Calculated properties

formula	symmetry	system	theory	remark	result	experimental value
orthorhombic germanium(II) selenide	-	freestanding sheet, 1 layer	LDA	-	ionization potential 4.77 eV	GeSe (orthorhombic layered, Pnma): ionisation energy 5.48 eV (XPS)
Na6PBi	P-6m2	neutral sodium vacancy (11-fold site), 24-atom cell, from the pure elements	SevenNet-l3i5 (machine-learned potential)	-	defect formation energy 0.43 eV	-
TiS	P63/mmc	(10-10) surface, 5.6 Å film	GGA-PBEsol	-	density of states within about 0.2 eV of the Fermi level 0.627 states/eV per atom	-
InScN2	P2/m	-	TPSS	-	calculated band gap 1.58 eV	-
MoW2Si6	C2/m	silicon-site arsenic (next to 3 Mo, 5 Si and 2 W), 1 in 18	GGA-PBE	-	substitution energy 1.18 eV	-
strontium tin oxide (SrSnO3)	Imma	tin-site bismuth, 1 in 6	MACE-MPA-0 (machine-learned potential)	-	substitution energy 2.37 eV	-
Ag8NaK3S6	Cm	-	GGA-PBEsol	-	volume 21.6 Å³ per atom	-
BN	P-6m2	neutral Li interstitial, 48-atom cell	LDA	doubtful: the moment doesn't fit the electron count, so bands are partly filled on this k-mesh	net spin moment of the cell 0.724 μB; largest spin moment on one atom 0.050 μB	-
CoMoTa2	Fm-3m	-	GGA-PBEsol	-	density of states within about 0.2 eV of the Fermi level 0.767 states/eV per atom; spin polarisation near the Fermi level 36.71 %; shear modulus (Hill average) 97.68 GPa; Young's modulus (Hill average) 257.4 GPa; elastic constant C11 370.8 GPa; elastic constant C12 167.3 GPa	-
SnTiCo2O6	R3	-	rigid-ion Morse (force field)	-	shear modulus (Hill average) 66.24 GPa; Young's modulus (Hill average) 172.9 GPa; elastic constant C11 296.8 GPa; elastic constant C12 116.7 GPa; elastic constant C13 73.88 GPa; elastic constant C33 230.0 GPa	-
cobalt monoboride (CoB)	Pnma	-	LDA	-	lattice constant a 5.042 Å; lattice constant b 3.032 Å; lattice constant c 3.856 Å; density 7.859 g/cm³; mean distance to the nearest neighbour 1.939 Å; shortest distance between two atoms 1.831 Å	a = 5.243, b = 3.037, c = 3.948 Å (diffraction, on the paper's own axes), density 7.32 g/cm³ (theoretical density)
Al6YLa	P-6m2	neutral aluminum vacancy (site 1 of 2), 48-atom cell	r²SCAN	-	mean outward shift of the defect site's first shell of neighbours -0.013 Å; largest shift of a host atom 0.115 Å	-